Calculated properties

PBE+D3(BJ) predicts that monoclinic MoZrSe4 (space group Cm, #8) has an average interlayer spacing of 6.184 Å.

PBE+D3(BJ) predicts that a sheet of rhombohedral BiSbSTe2 (space group R3m, #160) (1 monolayer) (remark: doubtful) has an electron affinity χ of 4.26 eV.

DFT (PBEsol) gives orthorhombic Sn2SSe(100) surface (space group Pmn2_1, #31) (8.2 Å thick layer) an ionization energy of 5.12 eV.

r²SCAN+rVV10 predicts that rhombohedral SnSb2Te4 (space group R-3m, #166) has a computed direct band gap of 0.402 eV.

MACE-MPA-0 (machine-learned potential) gives ZrRuN2 (space group R-3m) a volume per atom of 10.9 Å^3/atom.

rev-vdW-DF2 predicts that a neutral W antisite on the Mo site in hexagonal MoWSe2Te2 (space group P-6m2, #187) (supercell of 24 atoms) has an average outward breathing displacement of the defect's nearest neighbours of 0.005 Å and a max. displacement of host atoms of 0.005 Å.

AM05 gives the (010) surface of Ta2O5 (space group Pmmn) (13.0 Å film) (remark: doubtful: it includes the strain energy of another functional's geometry) a γ_surf of 0.71 J/m^2.

PET-MAD-S 1.6 (machine-learned potential) predicts that trigonal LaLi3PSb (space group P3m1, #156) has a ΔHf of -1.05 eV/atom.

DFT (PBEsol) gives orthorhombic Ta3Hf2C5(010) surface (space group Immm, #71) (9.0 Å thick layer) an average DOS within approximately ±0.2 eV of the Fermi level of 0.215 states/eV per atom.

Experimentally, bulk ZnO (adamantine, P63mc) has a band gap of 3.3 eV (300 K). GLLB-SC predicts that the (10-10) surface of wurtzite ZnO (space group P63mc) (8.5 Å film) has a computed direct band gap of 2.633 eV.

DFT (PBE) gives monoclinic NbYO4(001) surface (space group P2/c, #13) (5.3 Å thick layer) an ionization energy of 7.35 eV.

DFT (PBEsol) predicts that monoclinic ZnCd2MgS4(010) surface (space group Cm, #8) (10.0 Å thick layer) has a mean NN distance of 2.377 Å, a vertical distance between the film's topmost and bottommost nuclei of 8.610 Å and a minimum interatomic distance of 2.241 Å.

r²SCAN+D3(BJ) predicts that a sheet of ReMoNbS6 has an electron affinity χ of 4.61 eV.

In the lab, Fe6NbGe6 (P6/mmm) shows a = 5.032, c = 8.047 Å (powder X-ray diffraction). DFT (PBE) gives hexagonal Fe6NbGe6 (space group P6/mmm, #191) an a-axis length of 5.024 Å, a unit-cell parameter c of 8.088 Å, a crystallographic density Dx of 8.113 g/cm^3, a mean NN distance of 2.523 Å and a minimum interatomic distance of 2.482 Å.

DFT-LDA predicts that S-site As (site 1 of 2) in rhombohedral Ga2SeS (space group R3m, #160) (site fraction 1/8) (remark: doubtful: it includes the strain energy of another functional's geometry) has an energy of substitution of 1.79 eV.

As measured, WN (phase not stated) has a density of 15940 kg/m³. DFT (PBE) predicts that hexagonal WN (space group P6_3mc, #186) has an a-axis length of 2.916 Å, a unit-cell parameter c of 6.445 Å, a crystallographic density Dx of 13.84 g/cm^3, a mean NN distance of 2.000 Å and a minimum interatomic distance of 2.000 Å.

SevenNet-l3i5 (machine-learned potential) gives a neutral Si-on-Ge antisite in Ti2SiGe (space group P2/m) (24-atom cell, from the pure elements) a formation energy E_f of -0.09 eV.

DFT-LDA gives a sheet of MoO2Br2 an ionization energy of 6.66 eV.

WC predicts that B2 CuPd(110) surface (space group Pm-3m, #221) (12.8 Å thick layer) (remark: doubtful) has an average DOS within approximately ±0.2 eV of the Fermi level of 0.752 states/eV per atom.

RPBE predicts that a (100) film of BaHCl (roughly 9 Å in thickness, outermost Ba sites occupied by Ca) has an ionization energy of 6.07 eV.

r²SCAN+D3(BJ) gives a sheet of CdI2-type MgBr2 (4 layers thick) an ionization energy of 7.66 eV.

PBE+rVV10L gives S-site P (6-fold site) in trigonal AlAgS2 (space group P3m1, #156) (doped with 5.56% phosphorus) (remark: doubtful: the moment doesn't fit the electron count, so bands are partly filled on this k-mesh) a net magnetic moment of the simulation cell (spin only) of 0.777 μ_B and a largest local magnetic moment (spin contribution) of 0.128 μ_B.

WC predicts that a neutral Zn vacancy defect in a sheet of ZnGeCl6 (supercell of 32 atoms) has an ionization energy of 7.42 eV.

EAM (force field) gives FeCoNi (space group I4mm) a lowest optical phonon frequency at Γ (imaginary shown as negative) of 180.3 cm⁻¹.

DFT (PBE) gives trigonal Ge3Si2C (space group P3m1, #156) an a-axis length of 3.748 Å and a unit-cell parameter c of 9.265 Å.

When bulk Au (Fm-3m) is measured, the band gap is 0 eV (a metal, no gap). DFT (PBEsol) predicts that fcc Au(111) surface (16.5 Å thick layer) has a computed energy gap of 0.00 eV.

rSCAN gives monoclinic Ag4K2S3 (space group C2/m, #12) (remark: doubtful: it includes the strain energy of another functional's geometry) a ΔHf of -0.59 eV/atom.

DFT (PBEsol) gives ScSiGeNbO8 (space group I-4m2) a static relative permittivity of 17.1.

DFT-LDA predicts that N-site C in tetragonal ZrN (space group I4/mmm, #139) (12.5% C doping, -0.75% biaxial strain in the (001) plane) has an average DOS within approximately ±0.4 eV of the Fermi level of 0.307 states/eV per atom.

HSE06@PBE gives the (100) surface of MgHgZnTe3 (space group Imm2) (4.5 Å film) an electron affinity χ of 3.21 eV.

PBE+D3(BJ) predicts that tetragonal Al2Ga3Sb5(100) surface (space group I-4m2, #119) (4.4 Å thick layer) has an electron affinity χ of 3.70 eV.

HSE06 hybrid DFT gives orthorhombic SnSi5(010) surface (space group Imm2, #44) (H-terminated 17.8 Å slab) an electron affinity χ of 3.48 eV.